First-principles data

formula	space group	system	theory	result	expt.
Ca2SiSe5	Cm	-	PBEsol	formation energy per atom -1.1 eV per atom	-
GaN2Sc	No. 12	-	HISS	average volume per atom 10 Å³ per atom	-
BaSb2O6	C2/m	-	LDA	electron band mass 0.42 m_e	-
LaNi2ScSn2	No. 164	at 1 GPa	HSE06	electronic density of states near the Fermi level (within about 0.2 eV) 0.312 states/eV per atom	-
KS2Sc	No. 166	-	HSE06	average volume per atom 23 Å³ per atom	volume 22.76 Å³/atom (292 K, diffraction)
Mg2HgZn2O5	R3m	-	HSEsol	calculated smallest direct gap 1.112 eV	-
Ga2GeTe4	No. 12	-	r2SCAN	electronic density of states near the Fermi level (within about 0.2 eV) 0.254 states/eV per atom	-
Cs3Fr2H6Na	No. 8	-	PBEsol	electron band mass 0.42 m_e	-